DFT results

GFN1-xTB (tight binding) gives hexagonal gallium phosphide (uniaxially strained by +0.5% along [11-20]) a cell volume per atom of 22.6 Å³/atom. In experiments on unstrained GaP (F-43m), the volume is 20.24 Å³/atom (diffraction).
LDA gives Ge2 Ni1 Si2 V1 (F222) a cell volume per atom of 13.2 Å³/atom.
PET-OMAD-S (machine-learned potential) predicts that Ca6As3Br2Cl (P31m) has a cell volume per atom of 30.1 Å³/atom.
r²SCAN+D3(BJ)-ATM predicts that Al2 Ga1 In1 N4 (I-4) (uniaxially strained by +1.2% along [100]) has a cell volume per atom of 11.7 Å³/atom.
PBEsol predicts that Ga4Sb3As (P-43m) (+1% uniaxial strain along [001]) has a cell volume per atom of 27.2 Å³/atom.
PBE predicts that Heusler Ni2CuSn has a cell volume per atom of 13.8 Å³/atom. As measured, it has a volume of 13.05 Å³/atom (diffraction).
SevenNet-0 (machine-learned potential) predicts that Nb2 Se3 (P2_1/m) (biaxial ε∥ = -0.5%, (001) plane) has a cell volume per atom of 20.8 Å³/atom. When unstrained Nb2 Se3 (P21/m) is measured, the volume is 20.02 Å³/atom (diffraction).
PET-MAD-S 1.6 (machine-learned potential) gives Al1 Li1 P3 Ta1 (Ama2) a cell volume per atom of 20.0 Å³/atom.
r²SCAN+rVV10 gives Mo1 Se4 Sn1 (P2/m) a cell volume per atom of 23.8 Å³/atom.
LDA gives As3 Ga4 N1 (Cmmm) (under 8 GPa) a cell volume per atom of 15.2 Å³/atom.
r²SCAN+rVV10 predicts that Ge1 O3 Sn1 (C2/m) (biaxial ε∥ = -1.5%, (001) plane) has a cell volume per atom of 13.4 Å³/atom.
PBEsol gives WZ aluminum arsenide (biaxial ε∥ = -3%, (0001) plane) a cell volume per atom of 21.9 Å³/atom. In the lab, unstrained AlAs (F-43m) shows a volume of 22.67 Å³/atom (diffraction).
LDA gives Cl3 Na1 Tl1 (Fm-3m) a cell volume per atom of 31.3 Å³/atom.
PBEsol gives ordered Hf0.25Zr0.75O2 (C2/c) a cell volume per atom of 11.0 Å³/atom.
PBE predicts that Bi2 Pt2 Sr1 Zr1 (R3m) (biaxial ε∥ = +2.25%, (0001) plane) has a cell volume per atom of 27.3 Å³/atom.
PBE predicts that Bi1 Br1 Cd2 (P-6m2) has a cell volume per atom of 30.5 Å³/atom.